First-principles data

CdTiO3 in I4/mcm by DFT (r2SCAN) => theoretical smallest direct gap 2.341 eV; vs experiment: CdTiO3 (Pnma): band gap 2.8 eV (powder, diffuse reflectance)
Co₄FeMn₅ in P4/mmm by DFT (LDA) => magnetic moment 1.9 μB per atom
Pd₃Pt₃ScY₅ in Imm2 by hybrid DFT (HSE06) => density of states within about 0.4 eV of the Fermi level 0.489 states/eV per atom
Zn₆TiY₅ in Immm by PBEsol+DMFT => theoretical band gap 0.0 eV
CdAlHg₆Ca₈ in Cmmm by DFT (r2SCAN) => volume 27 Å³ per atom
Hg₇Se₅Te₂ in R3m, +1.5% biaxial strain in (0001), no Poisson relaxation by DFT (r2SCAN) => theoretical band gap 0.0 eV
MnFeNi2 in Pmmm by DFT-PBEsol (remark: not the ground state) => magnetic moment 1.2 μB per atom
AuLaO₂ in P2/c by DFT (r2SCAN) => volume 18 Å³ per atom